{"formula": "IrCoNi6Si8", "sg": "Pm", "xc": "MACE-MPA-0 (machine-learned potential)", "volume [Å³/atom]": 12.3}
{"formula": "ZrTi3O8", "sg": "P-4m2", "xc": "GFN1-xTB (tight binding)", "volume [Å³/atom]": 11.0}
{"formula": "Ga3BIn", "sg": "Pm-3m", "xc": "MACE-MPA-0 (machine-learned potential)", "volume [Å³/atom]": 18.1}
{"formula": "rock salt TlCl", "xc": "GGA-PBE", "volume [Å³/atom]": 34.8, "experimental value": "TlCl (Pm-3m): volume 29.68 Å³/atom (diffraction)"}
{"formula": "In4P3As", "sg": "Cm", "xc": "GFN1-xTB (tight binding)", "volume [Å³/atom]": 26.9}
{"formula": "ε-TaN", "sg": "P-62m", "case": "-1% equibiaxial strain in (0001)", "xc": "GGA-PBEsol", "volume [Å³/atom]": 11.1, "experimental value": "unstrained TaN (P-62m): volume 11.34 Å³/atom (diffraction)"}
{"formula": "CdCu3S4", "sg": "Amm2", "xc": "PW91", "volume [Å³/atom]": 20.7}
{"formula": "NbGe2", "sg": "I4/mmm", "case": "input symmetry Immm", "xc": "PET-OMAD-S (machine-learned potential)", "volume [Å³/atom]": 16.0}
{"formula": "MgZn3O4", "sg": "P3m1", "case": "uniaxial strain ∥ [0001]: -1%", "xc": "GGA-PBEsol", "volume [Å³/atom]": 11.8}
{"formula": "TiNiSi2", "sg": "P4/mmm", "xc": "GGA-PBEsol", "volume [Å³/atom]": 12.5}
{"formula": "Hg4Sn2S5Te", "sg": "P3m1", "case": "at p = 0.5 GPa", "xc": "r²SCAN", "volume [Å³/atom]": 22.9}
{"formula": "CdHgSSe", "sg": "P3m1", "case": "uniaxial strain ∥ [0001]: +1.6%", "xc": "PBEsol+D3", "volume [Å³/atom]": 25.7}
{"formula": "SnSi3C2Ge2", "sg": "P3m1", "case": "+2% equibiaxial strain in (0001)", "xc": "LDA", "volume [Å³/atom]": 17.0}
{"formula": "Ni4GeSi", "sg": "P-6m2", "case": "at p = 12 GPa", "xc": "GGA-PBE", "volume [Å³/atom]": 10.9}
{"formula": "SnSiO4", "sg": "P2", "case": "+2% uniaxial strain along [010]", "xc": "r²SCAN", "volume [Å³/atom]": 14.1}
{"formula": "Zn2SSe", "sg": "Amm2", "xc": "r2SCAN+rVV10", "volume [Å³/atom]": 19.8}
{"formula": "HfNb2Si3", "sg": "Cmmm", "xc": "PET-OMAD-S (machine-learned potential)", "volume [Å³/atom]": 16.0}
{"formula": "MoTaN2", "sg": "P63/mmc", "xc": "LAK", "volume [Å³/atom]": 10.7}
{"formula": "AlN", "sg": "Fm-3m", "xc": "revPBE+D3(BJ)", "volume [Å³/atom]": 8.0, "experimental value": "AlN (P63mc): volume 10.43 Å³/atom (diffraction)"}
{"formula": "CaHfCu7Hg3", "sg": "Pm", "xc": "MACE-MPA-0 (machine-learned potential)", "volume [Å³/atom]": 17.1}
{"formula": "CoB", "sg": "Cmcm", "case": "-1.2% uniaxial strain along [100]", "xc": "LDA", "volume [Å³/atom]": 7.4, "experimental value": "unstrained CoB (Pnma): volume 7.86 Å³/atom (diffraction)"}
{"formula": "BaHfS3", "sg": "P63/mmc", "xc": "LDA", "volume [Å³/atom]": 23.5}
{"formula": "PdAuPb4Sb4", "sg": "C222", "xc": "MACE-MPA-0 (machine-learned potential)", "volume [Å³/atom]": 28.2}
{"formula": "MgCuO2", "sg": "Pm", "xc": "GGA-PBE", "volume [Å³/atom]": 12.4}